Computed values

Within r²SCAN, Mo2As3 (space group C2/m) (-1% uniaxial strain along [001]) is found to have a unit cell dimension a of 13.30 angstrom, a cell length b of 3.298 angstrom, a unit-cell parameter c of 9.567 angstrom, a mass density of 7.977 g/cm^3, a mean nearest-neighbour distance of 2.506 angstrom and a shortest As–neighbor distance in the first coordination shell of 2.471 angstrom. Experimentally, Mo2As3 (C2/m) has b = 3.235, c = 9.643 Å (quoted from ICSD 43184, on the paper's own axes).

LiAu2 (space group Fd-3m) (on the lattice of LiPt2) was studied in SevenNet-0 (machine-learned potential) (remark: without LO-TO splitting), where its highest Γ-point phonon frequency equals 325 1/cm.

Within PET-OMat-S (machine-learned potential), AgAuCu$_{3}$In (space group P3m1, trigonal) is found to have a heat of formation of 0.00 eV atom⁻¹.

Within r²SCAN, Ti$_{2}$Ni$_{7}$ (space group C2/m, monoclinic) is found to have a cell volume per atom of 11.6 Å3/atom.

Within HSE12, La$_{6}$In$_{2}$AlGe (space group F222, orthorhombic) is found to have a D(E) averaged from about 0.2 eV below to about 0.2 eV above E$_{F}$ of 0.511 states/eV per atom.

trirutile CuTa$_{2}$O$_{6}$ ([110] axis strained by -4.5%, remaining dimensions unchanged) was studied in GGA-PBEsol, where its largest atomic spin magnetic moment equals 0.692 μB, its E$_{strain}$ equals 25.58 meV atom⁻¹ and its uniaxial stress (+ tensile, − compressive) equals -16.60 GPa.

Within PET-OMat-S (machine-learned potential), Au$_{7}$Ge (space group Fm$\bar{3}$m, cubic) is found to have a heat of formation of 0.04 eV atom⁻¹.

Ag2Se3 (space group R-3m) was studied in r2SCAN+D3(BJ), where its D(E) averaged from about 0.2 eV below to about 0.2 eV above E$_{F}$ equals 0.457 states/eV per atom.

Al$_{6}$Te$_{2}$Se$_{3}$S (space group P3m1, trigonal) was studied in HSE06+D3, where its effective mass of electrons equals 0.45 mₑ.

ordered Cd$_{0.375}$Hg$_{0.125}$Zn$_{0.5}$Se (space group R3m, rhombohedral) (4.5 GPa) was studied in r²SCAN, where its volumetric strain equals -6.604 %.

Cs$_{3}$RbOI$_{2}$ (space group Immm, orthorhombic) (-1% biaxial strain parallel to (001)) was studied in HSE, where its calculated electronic band gap equals 1.95 eV.

ordered MgHf$_{0.5}$Zr$_{0.5}$N$_{2}$ (space group P2/m, monoclinic) (+2% biaxial strain parallel to (001)) was studied in GGA-PBEsol (remark: doubtful), where its effective mass of electrons equals 0.35 mₑ.